r²SCAN gives trigonal SrAg2S2 (strontium silver sulfide) (#164) a cell volume per atom of 22.3 Å^3/atom.

PET-MAD-S 1.6 (machine-learned potential) gives tetragonal La-Sc-Rh-Zn compound La2ScRhZn2 (#139) a cell volume per atom of 22.5 Å^3/atom.

rVV10 predicts that tetragonal ordered In0.5Al0.5P (#122) ((001) plane strained biaxially by -1.5%) has a cell volume per atom of 23.2 Å^3/atom.

PET-OMat-S+D3(BJ) (machine-learned potential) gives rhombohedral GeSbSe3 (#148) a cell volume per atom of 26.0 Å^3/atom.

revTPSS predicts that tetragonal ScRhCuSi2 (scandium rhodium copper silicide) (#119) has a cell volume per atom of 14.7 Å^3/atom.

SCAN predicts that tetragonal Ge2O8TaY (#119) has a cell volume per atom of 11.9 Å^3/atom.

r2SCAN+rVV10+SOC predicts that hexagonal Sr-Pt compound SrPt5 (#191) has a cell volume per atom of 18.4 Å^3/atom. Experiment gives it a volume of 18.35 Å³/atom (diffraction).

WC predicts that monoclinic La-Mg-Zn compound LaMg2Zn2 (#12) has a cell volume per atom of 22.6 Å^3/atom.

AM05 gives La3SnO (Pm-3m) (-0.8% biaxial strain in the (001) plane) a cell volume per atom of 24.6 Å^3/atom.

r²SCAN predicts that rhombohedral CdAlBiS (cadmium aluminum bismuth sulfide) (#160) has a cell volume per atom of 28.6 Å^3/atom.

rVV10 predicts that trigonal ordered HfS0.5SeTe0.5 (#156) (under uniaxial strain of +0.75% in the [11-20] direction) has a cell volume per atom of 26.4 Å^3/atom.

GGA-PBEsol gives SbAsV2O8 (P2) a cell volume per atom of 16.2 Å^3/atom.